At the DFT (r2SCAN) level, CaZnFe4O8 (#160) shows a ΔE_f of -1.84 eV atom⁻¹.
According to r2SCAN+U, BeV2F6 (P21) has a ΔE_f of -3.13 eV atom⁻¹.
According to DFT (r2SCAN), Ca2CdZn3 (R-3m) has a ΔE_f of -0.28 eV atom⁻¹.
According to LAK, SrMgZnP2 (#156) has a ΔE_f of -0.99 eV atom⁻¹.
At the DFT (r2SCAN) level, MnVO4 (I41md) shows a ΔE_f of -2.33 eV atom⁻¹.
At the DFT (r2SCAN) level, SrCu3 (P-62m) shows a ΔE_f of 0.03 eV atom⁻¹.
At the DFT (PBE) level, BaZn2Ge4 (I4/mmm) shows a ΔE_f of -0.17 eV atom⁻¹.
At the DFT (PBE) level, CsUO3Cl (#11) shows a ΔE_f of -2.71 eV atom⁻¹.
According to DFT (PBE), Cs2Au3O2Cl (#166) has a ΔE_f of -0.79 eV atom⁻¹.
According to DFT (r2SCAN), TiIrP (#62) (no spin) has a ΔE_f of -1.13 eV atom⁻¹.
According to DFT (PBE), LaHfTaO6 (Cm) has a ΔE_f of -3.29 eV atom⁻¹.
At the r2SCAN+rVV10 level, NbMoCl8 (#5) shows a ΔE_f of -1.39 eV atom⁻¹.
According to r2SCAN+rVV10, Ta9C8S2 (R-3m) has a ΔE_f of -0.80 eV atom⁻¹.
At the DFT (PBE) level, TlCoS2 (#166) shows a ΔE_f of -0.33 eV atom⁻¹.
According to DFT (r2SCAN), strontium zirconium oxide (#74) has a ΔE_f of -3.59 eV atom⁻¹. As measured, SrZrO3 (orthorhombic perovskite, Pnma) has a formation enthalpy of -1768 kJ/mol (powder, 298.15 K, emf third-law analysis combined with binary oxide data).
According to DFT (r2SCAN), Ba2PdGe2O7 (#15) has a ΔE_f of -2.13 eV atom⁻¹.